Within MACE-MPA-0+D3(BJ) (machine-learned potential), Al3 As2 Ga1 Ge1 Se1 [Cm] is found to have a formation energy of -0.32 eV atom⁻¹.
Al4 Ca1 Ir1 Si2 [P4/mmm] was studied in HISS+SOC, where its computed bandgap equals 0.00 eV.
Within WC, Al3 Pd1 Pt2 [P4/mmm] is found to have an average volume per atom of 14.4 A^3/atom.
Within PBEsol, N3 Sc1 Ti2 [P3̄m1] is found to have a second-order elastic constant C44 of 206.4 GPa, a direction-averaged Drude plasma frequency of 5.268 eV, a ħω_p,ab of 5.720 eV, a Drude ħω_p (c-axis component) of 4.223 eV, a product of resistivity and electron mean free path, averaged over directions of 10.97 10⁻¹⁶ Ω m² and a ρλ figure of merit for basal-plane transport of 9.303 10⁻¹⁶ Ω m².
As1 O6 Ra2 Y1 [Fm3̄m] was studied in BEEF-vdW (remark: without LO-TO splitting), where its highest-frequency Γ mode without LO–TO splitting equals 649 cm^-1.
Within HSE06, C2 Si1 Ti1 [R3m] is found to have a second-order elastic constant C13 of 102.7 GPa, a second-order elastic constant C33 of 412.2 GPa, a second-order elastic constant C44 of 34.36 GPa and a νH of 0.328.
K1 Li1 Mg1 Te2 [I4̄m2] was studied in r2SCAN, where its average volume per atom equals 31.1 A^3/atom.
Within PBEsol, Mo1 N1 Ti1 [Imma] is found to have an average volume per atom of 11.8 A^3/atom.
Within r2SCAN+rVV10+SOC, SrYScTe4 [P2/m] (+1.6% biaxial strain in the (001) plane) is found to have a computed min. direct gap of 0.781 eV.
gallium nitride (GaN) ((112̄0) biaxial strain, ε = +3%) was studied in PBEsol, where its lowest zone-center optical phonon frequency (negative if imaginary) equals 135.2 cm^-1, its average electronic part of the relative permittivity equals 6.239, its average lattice thermal conductivity at 300 K equals 149.8 W/m-K, its lattice thermal conductivity perpendicular to the c axis at 300 K equals 154.8 W/m-K, its lattice thermal conductivity in the c direction at 300 K equals 139.6 W/m-K and its κl,avg (300 K, no isotope scattering) equals 194.9 W/m-K. Measurements on GaN (P63mc) find a thermal conductivity of 200 W/(m K) (single crystal, 1e+18 carriers per cm³, in the basal plane, 298 K, n-type, laser flash). Measurements on unstrained GaN (P63mc) find a thermal conductivity of 230 W/(m K) (295 K) and a thermal conductivity of 200 W/(m K) (along c). Measurements on unstrained GaN (hexagonal, P63mc) find an electronic permittivity of 5.35 (298 K).
Within HSE06, AuAl [P6/mmm] (remark: without LO-TO splitting) is found to have a highest-frequency Γ mode without LO–TO splitting of 314 cm^-1.
Within MACE-MPA-0 (machine-learned potential), As2 La2 O2 Pd1 Zn1 [P4̄m2] ((110) biaxial strain, ε = +1.6%) is found to have a lowest zone-center optical phonon frequency (negative if imaginary) of 46.67 cm^-1.
Ca1 Ru1 Si2 [P4/mmm] was studied in SOGGA11, where its B0 equals 92 GPa.
Hf1 S6 Ti1 Zr1 [P3m1] (ε = +1.5% along [112̄0], all other strain components zero) was studied in r2SCAN+D3(BJ), where its lowest zone-center optical phonon frequency (negative if imaginary) equals 18.55 cm^-1.
V6MoW3 [Amm2] was studied in PBEsol, where its B0 equals 242 GPa.
Within r2SCAN, As3 H4 Sb1 Sr4 [Cm] is found to have an average volume per atom of 23.5 A^3/atom.
Within PBEsol, Ba4 Br1 I1 N2 [R3̄m] is found to have a conduction-band effective mass of 0.54 m₀.
Within PBEsol, Cs1 H4 Li1 N2 [Pm] is found to have a lowest zone-center optical phonon frequency (negative if imaginary) of -438.9 cm^-1, an average electronic part of the relative permittivity of 2.957 and a zero-frequency electronic refractive index (directional average) of 1.720.
Within BEEF-vdW, Mg2 S4 Si1 [Fd3̄m] is found to have an average volume per atom of 19.1 A^3/atom.
Within HSE06, Ta5Fe [P4/mmm] (+2.4% biaxial strain in the (100) plane) is found to have an average volume per atom of 17.5 A^3/atom.
Within r2SCAN, Mg3CdCu2 [P4/mmm] is found to have an average volume per atom of 17.0 A^3/atom.
Within PET-OMAD-S (machine-learned potential), As1 In1 Se1 Zn1 [R3m] is found to have a formation energy of -0.39 eV atom⁻¹.
NiPtF6 [R-3] (+1.5% biaxial strain in the (10-10) plane) was studied in SevenNet-0 (machine-learned potential), where its strain energy equals 1.309 meV per atom and its mean in-plane stress σ∥ (positive = tensile) equals 1.095 GPa.
C2 F2 In1 O6 Rb5 [Pm] was studied in HSE06, where its average volume per atom equals 19.6 A^3/atom.
Within r2SCAN, S1 Se1 Sn5 Te3 [Cm] is found to have a B0 of 31 GPa.
Within B3PW91, Ba1 La2 O6 Ti1 [C2/m] is found to have a computed bandgap of 4.78 eV.
Within PBEsol, alpha-RbN3 [I4/mcm] is found to have a computed bandgap of 4.22 eV.
Pt1 Te5 [Cmmm] (P = 4.5 GPa) was studied in r2SCAN+rVV10, where its DOS within ~0.2 eV of EF equals 0.340 states/eV per atom.
Within PBEsol, Sc6 Si1 Sn2 Te3 [C2/m] (P = 2 GPa) is found to have a lowest zone-center optical phonon frequency (negative if imaginary) of 64.45 cm^-1.
Within rVV10, gallium(III) telluride (Ga₂Te₃) [R3̄m] (keeping the In₂Te₃ lattice) is found to have a lowest zone-center optical phonon frequency (negative if imaginary) of -73.44 cm^-1.
Within rVV10, Ge1 In1 Te1 [R3̄m] is found to have a lowest zone-center optical phonon frequency (negative if imaginary) of 30.34 cm^-1.
Within HSEsol, Pd4CuIn [P3m1] is found to have a DOS within ~0.2 eV of EF of 0.473 states/eV per atom and a spin polarization around the Fermi energy of -37.49 %.